Rb2KTlI4 (P2/m, monoclinic) by r2SCAN => atomic volume 47.4 Å³/atom
wurtzite InN (P63mc, hexagonal) by GFN1-xTB (tight binding) => atomic volume 17.4 Å³/atom; vs experiment: volume 15.39 Å³/atom (diffraction)
VPd (P2/m, monoclinic) by r2SCAN => atomic volume 13.9 Å³/atom
In2TaNbO8 (P2) by HSE06 => atomic volume 12.0 Å³/atom